(10-10) trigonal Pd2ZrBaSb2 surface (P-3m1), 11.8 Å thick film
functional: LDA
surface energy: 1.3 J/m²

beta-BFO
functional: r2SCAN
remark: not the ground state; doubtful
atomic volume: 12 A^3/atom
expt.: BiFeO3 (R3c): volume = 12.46 Å³/atom (298 K, diffraction)

KInH (R-3m), Ba substituting for K, 1 in 8
functional: HSE06
calculated gap between the highest occupied and lowest unoccupied levels: 0.000 eV

tetragonal ZnCuBa4 (P4/mmm)
functional: PET-OMat-S (machine-learned potential)
formation energy per atom: -0.1 eV per atom

HfNbSe3Te (Pm)
functional: rVV10
N(E) within ~0.4 eV of EF: 0.525 states/eV per atom
G_VRH: 23.62 GPa
VRH Young's modulus: 58.51 GPa
ν_VRH: 0.238

BeCd3Se4 (P-43m)
functional: HSE06
bulk modulus: 56 GPa

tetragonal Co3Ru3Ta2 (P-4m2), Pt incorporated on the Co sublattice (next to 4 Co, 4 Ru and 4 Ta), 1 of 12 replaced
functional: mTASK
N(E) within ~0.4 eV of EF: 0.931 states/eV per atom

Hf2TiS3Se3 (R3)
functional: HSE06+D3
atomic volume: 23 A^3/atom

K2As3 (Fmmm), neutral As vacancy (site 1 of 2), 30-atom cell
functional: LDA
remark: doubtful: the moment doesn't fit the electron count, so bands are partly filled on this k-mesh
cell spin magnetic moment: 0.778 Bohr magnetons
largest local magnetic moment (spin contribution): 0.075 Bohr magnetons

L12 Fe3Ga (Pm-3m)
functional: PBEsol+DMFT
maximum dynamically screened moment of a d shell in the paramagnetic state: 1.655 Bohr magnetons
maximum short-time (τ = 0) d-shell moment: 2.259 Bohr magnetons

orthorhombic In2Al2Mo2Sc (Imm2)
functional: WC
N(E) within ~0.4 eV of EF: 0.547 states/eV per atom

Bi2Te3 (R3m), sheet, 1 layer
functional: evGW0@r2SCAN
calculated minimum vertical band gap: 1.988 eV
expt.: bulk Bi2Te3 (R-3m): smallest direct gap = 0.18 eV